Sr3SSe2 (P-3m1), +1% uniaxial strain along [1-100] by HISS -> theoretical band gap 3.50 eV
CoNiTe4 (P2/m, #10) by rVV10 -> theoretical band gap 0.00 eV
AlSbSiS (P3m1, #156) by r²SCAN+rVV10 -> theoretical band gap 1.00 eV
Al5N2As3 (R3m, #160), on the lattice of Al5N2P3 by HSEsol -> theoretical band gap 0.00 eV
Ga2Se2S (Cm) by HSE06 -> theoretical band gap 1.64 eV
L12 Pt3Ag, +2.4% biaxial strain in the (001) plane by WC -> theoretical band gap 0.00 eV
Cu2In (C2/c, #15), -1.2% biaxial strain in the (010) plane by LDA -> theoretical band gap 0.00 eV
In5AlN6 (R3, #146) by PBE0 -> theoretical band gap 1.99 eV
B2Ga2Al3As7 (R3m, #160) by r2SCAN -> theoretical band gap 0.49 eV
Ti3Cu (Immm, #71) by r2SCAN -> theoretical band gap 0.00 eV
Cu4Zn2Si2Se5S3 (P1, #1), +4.5% shear strain between [001] and [100] by PBE0 -> theoretical band gap 2.76 eV
Hf2CSn MAX phase (P6_3/mmc, #194) by LDA -> theoretical band gap 0.00 eV
Cs4Au3Ag (Pmm2, #25) by rev-vdW-DF2 -> theoretical band gap 0.00 eV
VTiCN (R3m) by HISS -> theoretical band gap 0.00 eV
Sn5SSe3Te (R3m, #160) by r2SCAN -> theoretical band gap 0.28 eV
CuSnO2 (P63/mmc) by LDA+SOC -> theoretical band gap 0.00 eV
WPt5 (P-62m), at 4.5 GPa by HSE06 -> theoretical band gap 0.00 eV
CaCrO4 (I41/amd) by HSE06 -> theoretical band gap 3.55 eV
B2 RuAl (Pm-3m), -2.4% uniaxial strain along [001] by HSE06 -> theoretical band gap 0.00 eV [expt.: unstrained RuAl (Pm-3m): band gap = 0 eV (metallic, no gap)]
Sr2InNbO6 (Fm-3m) by HSE06 -> theoretical band gap 5.25 eV
AlSc3O6 (R3, #146) by HSE06 -> theoretical band gap 6.23 eV
CoNi3Cu2Sn2 (Fmmm, #69) by HSE06 -> theoretical band gap 0.00 eV
AgPt (P4/nmm, #129), 2 + 2 superlattice by MS-B86bl -> theoretical band gap 0.00 eV
SiSe2 (Ibam), at 6 GPa by r²SCAN+D3(BJ) -> theoretical band gap 1.46 eV [expt.: SiSe2 (phase not stated) at ambient pressure: band gap = 2.4 eV]
Au2GaBS4 (I-4, #82) by mTASK -> theoretical band gap 1.52 eV
Sn3Si2 (R3m, #160) by HSE06 -> theoretical band gap 0.26 eV
TiTaRuAl3 (Amm2, #38) by HSEsol -> theoretical band gap 0.00 eV
La2SbO2 (I4/mmm, #139) by r2SCAN -> theoretical band gap 0.00 eV [expt.: La2SbO2 (anti-ThCr2Si2 type tetragonal, I4/mmm): band gap = 0.17 eV (film, optical absorption)]
In2Al2P3Sb (R3m, #160), +2% biaxial strain in the (11-20) plane, other dimensions held by HSE06 -> theoretical band gap 0.85 eV
Ga7P3As3Sb (R3m) by HSE06 -> theoretical band gap 0.57 eV
laitakarite (Bi4Se3) (R-3m), +3% biaxial strain in the (0001) plane, other dimensions held by r²SCAN+D3(BJ) -> theoretical band gap 0.00 eV
YRuSi (P4/nmm, #129), on the lattice of YNiSi by HSE06 -> theoretical band gap 0.00 eV